| formula | space group | system | theory | remark | result | measured |
|---|---|---|---|---|---|---|
| FeIr2Co | Pmmn | +2% biaxial strain in the (001) plane, other dimensions held | SevenNet-0 (machine-learned potential) | - | energy relative to the unstrained cell 16.63 meV/atom; mean in-plane stress, positive in tension 9.972 GPa | - |
| BeMg3S4 | I-42m, #121 | at the lattice parameters of BeCd3S4 | HSE06 hybrid DFT | - | theoretical smallest direct gap 4.282 eV; hole mass (harmonic mean over directions) 0.643 m_e | - |
| Ni3Au3Sn2 | Pm, #6 | ε_biax = +1.6% in the (001) plane | vdW-DF-cx | doubtful: the cells may differ in a second way, such as a distortion that only some of them made, so their differences needn't come from the stated change | density of states within about 0.2 eV of the Fermi level 0.540 states/eV per atom | - |
| ZnFe2CrO6 | R3, #146 | - | DFT (PBEsol) | - | net moment 0.40 μB/atom | - |
| sodium tellurate | Cmcm, #63 | - | DFT (PBEsol) | - | theoretical band gap 2.18 eV | - |
| TaMo2WTe8 | Imm2, #44 | - | rVV10 | - | density 8.021 g/cm³; mean distance to the nearest neighbour 2.774 Å; lattice constant a 3.649 Å; lattice constant b 28.37 Å; lattice constant c 6.309 Å; mean distance from the Mo site to its 6 nearest neighbours 2.772 Å | - |
| ilmenite-type magnesium metagermanate | - | +1% uniaxial deformation along [0001] | PET-OMAD-S (machine-learned potential) | - | energy relative to the unstrained cell 0.747 meV/atom; uniaxial stress, positive in tension 2.453 GPa | - |
| V6SnSb | Pm-3, #200 | - | SevenNet-0 (machine-learned potential) | - | bulk modulus 151 GPa | - |
| Mg2HfPO6 | R3, #146 | - | AM05 | doubtful: the average over energy may be far from the value at the Fermi level itself, and can even change the other way | density of states within about 0.2 eV of the Fermi level 0.486 states/eV per atom | - |
| MgScIr4 | F-43m, #216 | -1% uniaxial deformation along [111] | HSE12s+SOC | - | theoretical band gap 0.00 eV | - |
| BaYFe2O5 | P4/mmm | - | DFT (PBEsol) | - | volume 12.0 Å³/atom | volume = 12.94 Å³/atom (diffraction) |
| LaAlO | P4/nmm, #129 | - | r2SCAN meta-GGA | - | volume 22.6 Å³/atom | - |
| Cd2InVAs4 | I-4, #82 | ε_biax = -0.75% in the (001) plane | PBEsol+DMFT | - | largest lasting moment of a d shell in the paramagnet 0.080 μB; largest instantaneous moment of a d shell 1.818 μB; mass enhancement of the quasiparticles 1.096 | - |
| Ca4PSe2Cl | I4/mmm | - | SCAN+rVV10 | doubtful | mean electron mass 0.41 m_e | - |
| Sb4As2SeS2 | P-1, #2 | C2/m atomic arrangement | PET-OMAD-S (machine-learned potential) | - | volume 26.3 Å³/atom | - |
| Sb4Te3 | R-3m, #166 | under uniaxial strain of -4.5% in the [11-20] direction, other dimensions fixed | DFT (PBEsol) | - | theoretical band gap 0.00 eV | - |
| Ga2TeSe | P-6m2, #187 | P-6m2 atomic arrangement with 0% mixed pairs | HSE06+D3 | - | theoretical band gap 1.22 eV | GaTe0.5Se0.5 (alloy, monoclinic, C2/m): band gap = 1.8 eV (nanostructure, photoluminescence) |
| NaBeAs | P63/mmc, #194 | - | MVS | - | theoretical smallest direct gap 2.554 eV | - |
| niobium disulfide | Pa-3, #205 | - | LDA (VWN) | doubtful: it includes the strain energy of another functional's geometry | energy relative to the R3m structure 407.4 meV/atom | - |
| SnIn2Se2Te2 | I-4m2, #119 | - | OFR2 | - | density of states within about 0.2 eV of the Fermi level 0.305 states/eV per atom | - |
| WTeO6 | P-3 | - | HSE06 hybrid DFT | - | onset of strong absorption (10 per μm) 3.741 eV; reflectance at 589 nm 17.29 %; refractive index at 589 nm 2.424; extinction coefficient at 589 nm 0.000; refractive index at 193 nm 1.663; extinction coefficient at 193 nm 1.359 | - |
| Ti5CuNi2 | P4/mmm, #123 | - | BEEF-vdW | doubtful: it includes the strain energy of another functional's geometry | energy of formation -0.13 eV/atom | - |
| Al2Te3 | I41md | - | HSE06 hybrid DFT | - | elastic constant C33 31.61 GPa; elastic constant C44 14.23 GPa; Poisson's ratio (Hill average) 0.244; longitudinal speed of sound in a polycrystal 3.002 km/s; transverse speed of sound in a polycrystal 1.747 km/s; elastic Debye temperature 175.0 K | - |
| LaHfSbO6 | P312, #149 | - | DFT (PBEsol) | without LO-TO splitting | top optical phonon 650 cm-1 | - |